- monoclinic MgGeO<sub>2</sub> in No. 8: DFT-LDA mean electron effective mass 0.88 electron masses
- orthorhombic CaZn<sub>2</sub>NSb in No. 47, P = 3 GPa: DFT (PBE) density of states within about 0.2 eV of the Fermi level 0.273 states/eV per atom
- β-gallium nitride: DFT-LDA volume 11.2 Å³ per atom [experiment: GaN (P63mc): volume = 11.52 Å³/atom (diffraction)]
- YMg3Si2 in P6/mmm, at 1.5 GPa: DFT (PBEsol) theoretical band gap 0.00 eV
- tetragonal Sr<sub>2</sub>BiNbO<sub>6</sub> in No. 123: DFT (PBEsol) density 6.336 g/cm³, mean distance to the nearest neighbour 2.219 Å, lattice constant a 4.227 Å, lattice constant c 8.406 Å, mean distance from the Bi site to its 6 nearest neighbours 2.174 Å
- TaNb3Co8 in R3m, -2% biaxial strain in the (0001) plane: PET-OMat-S (machine-learned potential) energy relative to the unstrained cell 14.39 meV/atom, mean in-plane stress, positive in tension -9.366 GPa
- rock-salt zirconium nitride: DFT-LDA bulk modulus 282 GPa [experiment: bulk modulus = 216 GPa (single crystal, from measured single-crystal elastic constants)]
- orthorhombic TiVCo<sub>2</sub> in No. 25, ε<sub>biax</sub> = +2.4% in the (001) plane, all other strains zero: DFT (PBE) mean distance to the nearest neighbour 2.514 Å, shortest distance from Ti to its first shell of neighbours 2.515 Å, longest distance from Ti to its first shell of neighbours 3.211 Å